DFT results

| Compound | Space group | Case | Theory | Remark | Formation energy [eV atom⁻¹] | measured |
|---|---|---|---|---|---|---|
| tetragonal titanium vanadium hydride (TiV2H4) | I41/a, tetragonal | - | DFT (LDA) | doubtful: it includes the strain energy of another functional's geometry | -0.45 | - |
| SnGeTe3Se | - | sheet | PET-OMat-S (machine-learned potential) | - | -0.04 | - |
| monoclinic palladium tantalum niobium sulfide (PdTaNbS6) | Cm, monoclinic | 2D sheet, 1-layer | PET-OMat-S (machine-learned potential) | doubtful: it includes the strain energy of another functional's geometry | -0.83 | - |
| orthorhombic TiZrPbSrO6 | Pmm2, orthorhombic | - | DFT (r2SCAN) | - | -3.10 | - |
| Nb6AlSn | Pm-3 | - | SCAN | - | -0.24 | - |
| Mn2SiGe | P21 | - | DFT-PBE | doubtful: it includes the strain energy of another functional's geometry | -0.22 | - |
| monoclinic tungsten rhenium selenide (WReSe4) | Cm, monoclinic | 2D sheet, 1-layer | PET-MAD-S 1.6 (machine-learned potential) | doubtful: it includes the strain energy of another functional's geometry | -0.39 | - |
| VAlBi | P3112 | - | DFT-PBE | - | 0.22 | - |
| trigonal hafnium telluride (HfTe2) | P-3m1, trigonal | - | optB88-vdW | doubtful: it includes the strain energy of another functional's geometry | -0.83 | - |
| monoclinic BiSb3Se3Te3 | Cm, monoclinic | 2D sheet, 1-layer | PBEsol+D3(BJ) | doubtful: it includes the strain energy of another functional's geometry | -0.05 | - |
| HfGe2SiO8 | Pm | - | DFT (r2SCAN) | - | -2.47 | - |
| rhombohedral AlInNSb | R3m, rhombohedral | - | DFT (LDA) | - | -0.09 | - |
| orthorhombic ordered Sr0.5Ca0.5H2 | Pmc21, orthorhombic | - | BLYP+D3(BJ) | - | -0.87 | - |
| hexagonal ReFe3 intermetallic | P63/mmc, hexagonal | - | DFT-PBEsol | - | -0.10 | - |
| orthorhombic yttrium scandium aluminum nitride (YScAl2N4) | Pmmm, orthorhombic | - | DFT (LDA) | doubtful: it includes the strain energy of another functional's geometry | -1.54 | - |
| hexagonal ordered Ge1.5Si1.5N4 | P-6, hexagonal | - | PW91 | doubtful: it includes the strain energy of another functional's geometry | -0.63 | - |
| monoclinic hafnium manganese arsenide (Hf2MnAs2) | Cm, monoclinic | - | SevenNet-l3i5 (machine-learned potential) | - | -0.73 | - |
| portlandite (CaH2O2) | - | - | r2SCAN+D3(BJ) | doubtful: it includes the strain energy of another functional's geometry | -2.04 | formation enthalpy = -986.09 kJ/mol (single crystal, 298.15 K, solution calorimetry) |
| InTe | R3m | - | PBE+D3(BJ) | - | -0.27 | InTe (I4/mcm): formation enthalpy = -17.2 kcal/mol (298 K) |
| tetragonal ordered Mg0.2Cd0.8Ag | P4/mmm, tetragonal | - | DFT-PBEsol | - | -0.11 | - |
| trigonal AlInPSb | P3m1, trigonal | - | DFT-PBE | - | -0.22 | - |
| rhombohedral ordered In0.5Ga0.5N | R-3m, rhombohedral | - | MACE-MPA-0+D3(BJ) (machine-learned potential) | - | 0.00 | - |
| tetragonal lanthanum yttrium bismuth selenide (LaYBi2Se4) | P4/mmm, tetragonal | - | DFT-PBE | - | -0.94 | - |
| Co3Al2Fe | P-3m1 | - | DFT-PBEsol | - | -0.42 | - |
| Na2Zn3Te4 | P-43m | - | rSCAN | - | -0.57 | - |
| tetragonal WSi2 | - | - | DFT-PBE | doubtful: it includes the strain energy of another functional's geometry | -0.33 | formation enthalpy = -22 kcal/mol (C11 tetragonal) |
| Zn3As2P4 | P-43m | - | DFT-PBE | - | 0.09 | - |
| monoclinic ordered InTe0.5Se0.5 | Cm, monoclinic | - | MACE-MPA-0+D3(BJ) (machine-learned potential) | - | -0.38 | - |
| Li2AgNbS4 | P-42m | - | DFT-PBE | - | -0.94 | - |
| rhombohedral NbTaLiNaS6 | R3, rhombohedral | - | MACE-MPA-0 (machine-learned potential) | - | -0.89 | - |
| FeB-type TiSi | Pnma | - | PET-OMAD-S (machine-learned potential) | - | -0.86 | formation enthalpy = -145 kJ/mol (direct reaction calorimetry) |
| rhombohedral ordered PbSe0.2Te0.8 | R-3m, rhombohedral | - | DFT-PBEsol | - | -0.40 | - |